Computed values

hexagonal Fe₂BP₃O₁₂ [P6₃/m], after r2SCAN+U structural relaxation / r2SCANh / calculated E_gap 3.58 eV
orthorhombic CdSb [Pbca] / optB88-vdW / calculated E_gap 0.00 eV; vs measured: band gap 0.46 eV
tetragonal Ti₂Sm₂O₅S₂ [I4/mmm] / HSEsol (remark: 4f levels left out) / calculated E_gap 1.89 eV; vs measured: band gap 2.0 eV
α-SnSe, geometry optimized at the r²SCAN+rVV10 level / DD-RSH-CAM with spin-orbit coupling / calculated E_gap 0.94 eV; vs measured: band gap 0.88 eV (B29)
Li2Mo2O5(SeO3)2 [Pmn21], on the r2SCAN structure / G0W0 from r2SCAN / calculated E_gap 4.67 eV
rhombohedral CsIO₃ [R3m] / AM05 / calculated E_gap 3.12 eV; vs measured: band gap 4.2 eV (powder)
tetragonal Ga₅Ba₄LiSe₁₂ [P4̄2₁c], geometry optimized at the r²SCAN+rVV10 level / HISS / calculated E_gap 3.34 eV
InP, geometry optimized at the r²SCAN+rVV10 level / G0W0 from HSE06 / calculated E_gap 1.59 eV; vs measured: band gap 1.35 eV (300 K)
Pb4Ga4GeS12 [P-421c] / revPBE+D3 / calculated E_gap 2.19 eV; vs measured: band gap 2.35 eV (tetragonal, approximate)
orthorhombic ZnGd₂BaO₅ [Pnma] / HSEsol / calculated E_gap 4.52 eV
orthorhombic Sb₂S₃, geometry optimized at the r²SCAN+rVV10 level / r2SCAN0 / calculated E_gap 2.56 eV; vs measured: band gap 1.72 eV (stibnite)
demicheleite-(Br) (BiSBr), geometry optimized at the r²SCAN+rVV10 level / DD-r2SCANH with spin-orbit coupling / calculated E_gap 2.31 eV; vs measured: band gap 1.88 eV (SbSI type)
monoclinic ZnB₁₂O₂₄H₁₀ [P2₁/c] / HSEsol / calculated E_gap 7.83 eV
Al₂MgO₄ spinel [Fd3̄m], single point on the r2SCAN geometry / DD-r2SCANH / calculated E_gap 9.29 eV
orthorhombic GaGd₄SbS₉ [Aea2] / B3LYP / calculated E_gap 3.55 eV; vs measured: band gap 2.41 eV (orthorhombic)
Cd4As2I3 [Pa-3] / DFT-PBE / calculated E_gap 1.19 eV